PBEsol predicts that Bi2RuFeO6 (space group R3) (-2% biaxial strain in the (0001) plane) has a lattice parameter a of 5.506 angstrom, a unit-cell parameter c of 13.82 angstrom, a ρ of 9.214 g/cm3, an avg. NN distance rNN of 2.054 angstrom, a shortest Ru–neighbor distance in the first coordination shell of 2.009 angstrom and a maximum distance from Ru to its first-shell neighbors of 2.018 angstrom. PBE gives Ta3W2Cr3N4 (space group P4mm) a lattice parameter a of 3.026 angstrom, a unit-cell parameter c of 15.01 angstrom, a ρ of 13.56 g/cm3, an avg. NN distance rNN of 2.113 angstrom, a shortest Ta–neighbor distance in the first coordination shell of 2.165 angstrom and a maximum distance from Ta to its first-shell neighbors of 2.315 angstrom. PBEsol predicts that ordered PbZr0.5Ti0.5S3 (space group Amm2) has a lattice parameter a of 9.587 angstrom, a unit-cell edge length b of 6.814 angstrom, a unit-cell parameter c of 7.288 angstrom, a ρ of 5.202 g/cm3 and an avg. NN distance rNN of 2.415 angstrom. PBE gives ordered Ge0.25Si0.75O2 (space group Immm) a lattice parameter a of 5.491 angstrom, a unit-cell edge length b of 6.054 angstrom, a unit-cell parameter c of 6.108 angstrom, a ρ of 4.660 g/cm3 and an avg. NN distance rNN of 1.788 angstrom. PBEsol gives siderite (FeCO3) (+1% biaxial strain in the (11-20) plane) a lattice parameter a of 4.699 angstrom, a unit-cell parameter c of 15.04 angstrom, a ρ of 4.053 g/cm3, an avg. NN distance rNN of 1.454 angstrom, a shortest C–neighbor distance in the first coordination shell of 1.292 angstrom and a maximum distance from C to its first-shell neighbors of 1.293 angstrom. Measurements on unstrained FeCO3 (siderite, R-3c) find a = 4.692, c = 15.38 Å (single crystal, X-ray diffraction) and a density of 3.9 g/cm³. PBEsol predicts that spinel Co3S4 has a lattice parameter a of 9.148 angstrom, a ρ of 5.293 g/cm3, an avg. NN distance rNN of 2.129 angstrom, a shortest Co–neighbor distance in the first coordination shell of 2.091 angstrom and a maximum distance from Co to its first-shell neighbors of 2.225 angstrom. When it is measured, a = 9.399 Å (cubic) and the density is 4.8 g/cm³ (linnaeite). PBEsol predicts that ordered Sc0.875Al0.125N (space group C2/m) has a lattice parameter a of 13.66 angstrom, a unit-cell edge length b of 3.127 angstrom, a unit-cell parameter c of 10.36 angstrom, a ρ of 4.353 g/cm3, an avg. NN distance rNN of 2.188 angstrom and a lattice parameter β (conventional cell) of 128.5 deg. r²SCAN gives ordered Hg0.5Zn0.5S (space group P6_3mc) (+0.75% uniaxial strain along [1-100]) a lattice parameter a of 3.993 angstrom, a unit-cell parameter c of 26.45 angstrom, a ρ of 6.034 g/cm3, an avg. NN distance rNN of 2.389 angstrom, a shortest S–neighbor distance in the first coordination shell of 2.313 angstrom and a maximum distance from S to its first-shell neighbors of 2.542 angstrom. PBEsol gives a two-dimensional structure of WPt2S6 a lattice parameter a of 5.790 angstrom, an avg. NN distance rNN of 2.383 angstrom and a z_max − z_min of the atomic positions of 2.951 angstrom. PBEsol predicts that NaBH4 (space group P42/nmc) (remark: doubtful) has a lattice parameter a of 4.226 angstrom and a unit-cell parameter c of 5.758 angstrom. As measured, it has a = 4.332 Å (low-temperature tetragonal, below 190 K, X-ray diffraction). rev-vdW-DF2 predicts that GeZnO2 (space group P4mm) (at 6 GPa) has a lattice parameter a of 3.752 angstrom, a unit-cell parameter c of 3.600 angstrom, a ρ of 5.569 g/cm3, an avg. NN distance rNN of 2.013 angstrom and an average of the 4 shortest interatomic distances from the Ge site of 2.091 angstrom. r²SCAN predicts that CaCu5-type LaCo5 has a lattice parameter a of 5.137 angstrom, a unit-cell parameter c of 3.840 angstrom, a ρ of 8.205 g/cm3 and an avg. NN distance rNN of 2.516 angstrom. As measured, it has a = 5.108, c = 3.95 Å (degassed, hydrogen removed) and a density of 7.983 g/cm³ (CaCu5 type, X-ray density). PBE gives CdZnS2 (space group R3m) a lattice parameter a of 4.004 angstrom, a unit-cell parameter c of 19.82 angstrom, a ρ of 4.380 g/cm3, an avg. NN distance rNN of 2.407 angstrom, a shortest S–neighbor distance in the first coordination shell of 2.346 angstrom and a maximum distance from S to its first-shell neighbors of 2.549 angstrom. PBE gives NbCrP (space group Pnma) a lattice parameter a of 6.282 angstrom, a unit-cell edge length b of 3.541 angstrom and a unit-cell parameter c of 7.394 angstrom. When NbCrP (Pnma) is measured, a = 6.228, b = 3.526, c = 7.378 Å (orthorhombic TiNiSi-type, single crystal, 300 K, Pnma setting, single-crystal x-ray diffraction, on the paper's own axes). PBE+D3(BJ) gives 3R-MoSe2 (space group R3m) a lattice parameter a of 3.284 angstrom, a unit-cell parameter c of 18.98 angstrom, a ρ of 7.135 g/cm3, an avg. NN distance rNN of 2.528 angstrom, a shortest Mo–neighbor distance in the first coordination shell of 2.527 angstrom and a maximum distance from Mo to its first-shell neighbors of 2.529 angstrom. In the lab, it shows a = 3.292, c = 19.392 Å (3-layer polytype, powder). In the lab, MoSe2 (2H, P63/mmc) shows a density of 6.9 g/cm³. LDA predicts that Co7Ge4 (space group P-6m2) (+0.5% biaxial strain in the (0001) plane) has a lattice parameter a of 3.901 angstrom, a unit-cell parameter c of 9.661 angstrom, a ρ of 9.169 g/cm3, an avg. NN distance rNN of 2.305 angstrom, a shortest Co–neighbor distance in the first coordination shell of 2.252 angstrom and a maximum distance from Co to its first-shell neighbors of 2.587 angstrom. PBE gives Ge6SSe2Te3 (space group C2) a lattice parameter a of 7.103 angstrom, a unit-cell edge length b of 13.01 angstrom, a unit-cell parameter c of 7.117 angstrom, a ρ of 5.441 g/cm3, an avg. NN distance rNN of 2.668 angstrom and a lattice parameter β (conventional cell) of 110.6 deg. PBE predicts that NaInOS (space group Pmm2) has a lattice parameter a of 3.592 angstrom, a unit-cell edge length b of 3.953 angstrom, a unit-cell parameter c of 5.982 angstrom, a ρ of 3.634 g/cm3 and an avg. NN distance rNN of 2.272 angstrom. rev-vdW-DF2 predicts that ordered MoS0.25Se0.25Te1.5 (space group Pm) (+1.5% uniaxial strain along [010]) has a lattice parameter a of 5.957 angstrom, a unit-cell edge length b of 3.509 angstrom, a unit-cell parameter c of 13.82 angstrom, a ρ of 7.245 g/cm3, an avg. NN distance rNN of 2.606 angstrom and a shortest S–neighbor distance in the first coordination shell of 2.413 angstrom. r²SCAN predicts that ZrHfTa2Si2 (space group Amm2) (at 6 GPa) has a lattice parameter a of 4.578 angstrom, a unit-cell edge length b of 3.683 angstrom, a unit-cell parameter c of 12.20 angstrom, a ρ of 11.11 g/cm3, an avg. NN distance rNN of 2.587 angstrom and an average of the 12 shortest interatomic distances from the Hf site of 2.960 angstrom. PBEsol predicts that ordered Na0.5Li0.5S (space group P3m1) (-1.5% biaxial strain in the (0001) plane) has a lattice parameter a of 4.161 angstrom, a unit-cell parameter c of 9.885 angstrom, a ρ of 2.107 g/cm3, an avg. NN distance rNN of 2.433 angstrom, a shortest Li–neighbor distance in the first coordination shell of 2.614 angstrom and a maximum distance from Li to its first-shell neighbors of 2.719 angstrom. PBE predicts that Li4RuIrO6 (space group C2) (+1.6% biaxial strain in the (010) plane) has a lattice parameter a of 5.196 angstrom, a unit-cell edge length b of 8.758 angstrom, a unit-cell parameter c of 5.263 angstrom, a ρ of 6.125 g/cm3, an avg. NN distance rNN of 2.056 angstrom and a shortest O–neighbor distance in the first coordination shell of 2.017 angstrom. r²SCAN gives K2Sr8Si3S5 (space group Fmm2) (at 1 GPa) a lattice parameter a of 12.10 angstrom, a unit-cell edge length b of 15.76 angstrom, a unit-cell parameter c of 10.96 angstrom, a ρ of 3.256 g/cm3, an avg. NN distance rNN of 2.841 angstrom and a shortest Sr–neighbor distance in the first coordination shell of 2.741 angstrom. PBE gives AgBiO2 (space group Pmc2_1) a lattice parameter a of 4.617 angstrom, a unit-cell edge length b of 5.976 angstrom, a unit-cell parameter c of 4.882 angstrom, a ρ of 8.602 g/cm3 and an avg. NN distance rNN of 2.274 angstrom.